DFT results

1. Sc$_{2}$OS in P$\bar{3}$m1, No. 164: r2SCAN meta-GGA (remark: the magnetic order is undecided) maximum on-site magnetic moment 0.36 Bohr magnetons, magnetisation μ$_{0M}$ 0.14 T, unsigned degree of spin polarisation at E$_{F}$ 65 %, energetic preference for ferromagnetism over the lowest-lying alternative ordering 0.0 meV per magnetic atom
2. Ni$_{3}$O$_{4}$ (nickel oxide) in Cmmm, No. 65: r2SCAN+U maximum on-site magnetic moment 1.66 Bohr magnetons, magnetisation μ$_{0M}$ 0.00 T, energetic preference for ferromagnetism over the lowest-lying alternative ordering -105 meV per magnetic atom
3. Ba2NiTeO6 in C2/m: r2SCAN+U maximum on-site magnetic moment 1.68 Bohr magnetons, magnetisation μ$_{0M}$ 0.00 T, energetic preference for ferromagnetism over the lowest-lying alternative ordering -11 meV per magnetic atom
4. Mn$_{4}$AlSi$_{3}$ (manganese aluminum silicide) in R3, No. 146: r2SCAN meta-GGA maximum on-site magnetic moment 2.49 Bohr magnetons, magnetisation μ$_{0M}$ 1.07 T, unsigned degree of spin polarisation at E$_{F}$ 71 %, energetic preference for ferromagnetism over the lowest-lying alternative ordering 32 meV per magnetic atom
5. Ti$_{7}$MnFe$_{16}$Si$_{8}$ (titanium manganese iron silicide) in Fm$\bar{3}$m, No. 225: r2SCAN meta-GGA maximum on-site magnetic moment 2.89 Bohr magnetons, magnetisation μ$_{0M}$ 0.10 T, unsigned degree of spin polarisation at E$_{F}$ 100 %, energetic preference for ferromagnetism over the lowest-lying alternative ordering 35 meV per magnetic atom
6. L12 TiZn$_{3}$: r2SCAN meta-GGA maximum on-site magnetic moment 0.70 Bohr magnetons, magnetisation μ$_{0M}$ 0.00 T, unsigned degree of spin polarisation at E$_{F}$ 0.00 %, energetic preference for ferromagnetism over the lowest-lying alternative ordering -26 meV per magnetic atom
7. V$_{2}$MnCo$_{2}$NiSb$_{3}$ in Imm2, No. 44: r2SCAN meta-GGA maximum on-site magnetic moment 3.97 Bohr magnetons, magnetisation μ$_{0M}$ 0.47 T, unsigned degree of spin polarisation at E$_{F}$ 100 %, energetic preference for ferromagnetism over the lowest-lying alternative ordering 30 meV per magnetic atom
8. perovskite KCuF$_{3}$ in I4/mcm, No. 140: r2SCAN meta-GGA maximum on-site magnetic moment 0.73 Bohr magnetons, magnetisation μ$_{0M}$ 0.00 T, energetic preference for ferromagnetism over the lowest-lying alternative ordering -52 meV per magnetic atom; vs lab value: ordered moment = 0.48 μB (polytype a, for Cu)
9. CaScRuH$_{6}$ (calcium scandium ruthenium hydride) in F$\bar{4}$3m, No. 216: r2SCAN meta-GGA maximum on-site magnetic moment 0.28 Bohr magnetons, magnetisation μ$_{0M}$ 0.08 T, unsigned degree of spin polarisation at E$_{F}$ 36 %, energetic preference for ferromagnetism over the lowest-lying alternative ordering 4 meV per magnetic atom
10. Pb$_{2}$FeTaO$_{6}$ (lead iron tantalum oxide) in R3, No. 146: r2SCAN+U maximum on-site magnetic moment 3.98 Bohr magnetons, magnetisation μ$_{0M}$ 0.00 T, energetic preference for ferromagnetism over the lowest-lying alternative ordering -19 meV per magnetic atom; vs lab value: Pb2FeTaO6 (alloy, R3m): ordered moment = 3.08 μB (for Fe, 10 K, neutron powder diffraction)
11. ErCoSb (erbium cobalt antimonide) in F$\bar{4}$3m, No. 216: r2SCAN meta-GGA (remark: 4f moments left out) maximum on-site magnetic moment 1.23 Bohr magnetons, magnetisation μ$_{0M}$ 0.00 T, unsigned degree of spin polarisation at E$_{F}$ 0.00 %, energetic preference for ferromagnetism over the lowest-lying alternative ordering -11 meV per magnetic atom
12. MnRuAl2 in Fm-3m: r2SCAN meta-GGA (remark: the magnetic order is undecided) maximum on-site magnetic moment 3.40 Bohr magnetons, magnetisation μ$_{0M}$ 0.72 T, unsigned degree of spin polarisation at E$_{F}$ 18 %, energetic preference for ferromagnetism over the lowest-lying alternative ordering 3 meV per magnetic atom